DFT results

Within r2SCANh, Cu2InAlO4 (P-3m1, no. 164) is found to have a computed direct band gap of 2.687 eV.
Within HSE06@PBE, In2AlAs3 (Cc, no. 9) (+2% biaxial (010) strain at constant perpendicular cell length) is found to have a computed direct band gap of 0.706 eV.
Measurements on MgZn3O4 (alloy, P63mc) find a band gap of 3.83 eV (film, optical absorption). MgZn3O4 (R3m) (-1.5% biaxial strain in the (10-10) plane) was studied in GGA-PBE, where its computed direct band gap equals 1.020 eV.
Li2GaAlO4 (C2/m, no. 12) (biaxially strained by +2% in the (001) plane) was studied in PW91, where its computed direct band gap equals 4.517 eV.
Within r²SCAN, CdMgC2S6 (R-3, no. 148) is found to have a computed direct band gap of 1.609 eV.
Within PW91, Mg2ZrTiO6 (P4/mmm) is found to have a computed direct band gap of 1.099 eV.
TlAlH4 (P4/mmm, no. 123) was studied in r2SCAN0, where its computed direct band gap equals 4.897 eV.
As measured, unstrained SiO2 (P42/mnm) has an optical gap of 8.75 eV (single crystal, 290 K, optical absorption threshold). quartz (silica) (P3221, no. 154) (biaxially strained by -3% in the (0001) plane) was studied in RPBE, where its computed direct band gap equals 6.033 eV.
Within HSE06@PBE, PbAl2HfO6 (R32) (on the lattice of BaAl2HfO6) is found to have a computed direct band gap of 4.668 eV.
In experiments on Bi2S3 (Pnma), the smallest direct gap is 1.7 eV (electrodeposited film). Bi2S3 (bismuth sulfide) (R-3m, no. 166) was studied in GW (G0W0@PBE), where its computed direct band gap equals 1.094 eV.
Within HSE, a 2D form of HfSSe is found to have a computed direct band gap of 2.410 eV.
Within HSE06@PBE, RbLiTa2O6 (R3, no. 146) (at the lattice parameters of KLiTa2O6) is found to have a computed direct band gap of 4.627 eV.